barium disilicide in P4332, Cd replacing Si, with 3.12% cadmium; HSE06; theoretical largest energy gap near the Fermi level 0.391 eV; theoretical HOMO-LUMO energy gap ΔE_HL 0.391 eV; vs experiment: undoped BaSi2 (Pnma): band gap = 1.24 eV (diffuse reflectance)
MgCdZn5O7 in R3m, neutral Cd-on-Zn antisite defect (site 3 of 5), 42-atom supercell; r2SCAN+D3(BJ)-ATM; theoretical largest energy gap near the Fermi level 0.855 eV; theoretical HOMO-LUMO energy gap ΔE_HL 0.855 eV
ScAl2N3 in I-4m2, Sn replacing Al, on 1 of 10 sublattice sites; optB88-vdW; theoretical largest energy gap near the Fermi level 2.400 eV; theoretical HOMO-LUMO energy gap ΔE_HL 0.000 eV
BaSrHgSn in F-43m, neutral vacancy on the Hg sublattice, 32-atom supercell; r2SCAN+rVV10; theoretical largest energy gap near the Fermi level 0.311 eV; theoretical HOMO-LUMO energy gap ΔE_HL 0.311 eV
In2Ga2BAs5 in I-4m2, Te replacing B, on 1 of 5 sublattice sites; HSE06 (remark: doubtful: the cell isn't fully relaxed); theoretical largest energy gap near the Fermi level 1.089 eV; theoretical HOMO-LUMO energy gap ΔE_HL 0.000 eV
HfSnSi2O8 in Cmmm; HSE06; theoretical largest energy gap near the Fermi level 4.657 eV; theoretical HOMO-LUMO energy gap ΔE_HL 4.657 eV
ordered Ge0.5Si0.5O2 in Cmmm, S replacing O (next to 2 Ge and 1 Si), on 1 of 32 sublattice sites; HSE06; theoretical largest energy gap near the Fermi level 4.240 eV; theoretical HOMO-LUMO energy gap ΔE_HL 4.240 eV
LiTl2GaF6 in P-3m1, neutral Li self-interstitial, 30-atom supercell; LDA; theoretical largest energy gap near the Fermi level 4.341 eV; theoretical HOMO-LUMO energy gap ΔE_HL 0.000 eV